Computed values

In2GaAs3 (P3m1), (11-20) surface, 4.2 Å film | PBEsol | electron affinity 3.66 eV
ordered GaP0.5Sb0.5(100) surface (Pmn2_1, No. 31), 6.2 Å film | PBE | electron affinity 4.54 eV
beta-InSe (P63/mmc), sheet, 2 layers | PBE+D3(BJ) | electron affinity 4.55 eV; vs measured: InSe (layered, R3m): electron affinity 4.45 eV (few layers)
ordered Mg0.5Cd0.5S0.5Se0.5(11-20) surface (P3m1, No. 156), 16.7 Å film | r2SCAN | electron affinity 3.94 eV
InGaZnO4 (R3m), (11-20) surface, 6.6 Å film | PBE | electron affinity 4.39 eV
θ-Al2O3(100) surface, 11.6 Å film | HSE06@PBE | electron affinity 2.22 eV; vs measured: Al2O3 (amorphous): electron affinity 3 eV
ordered In0.5Ga0.25Al0.25N(11-20) surface (P3m1, No. 156), 5.1 Å film | PBE0@PBE | electron affinity 4.10 eV
ordered In0.5Ga0.5Te, 2D slab | r2SCAN | electron affinity 3.83 eV
Si2GeN4(010) surface (P2_1/m, No. 11), 5.9 Å film | revPBE+D3(BJ) | electron affinity 4.18 eV
ordered Mg0.5Zn0.5O(11-20) surface (P3m1, No. 156), 4.9 Å film | PBE+D3(BJ) | electron affinity 3.49 eV
anti-K2NiF4-type Ca4As2O(100) surface, 11.2 Å film | r2SCAN+rVV10 | electron affinity 2.84 eV
rock-salt KF(001) surface, 13.6 Å film | PBE | electron affinity 0.81 eV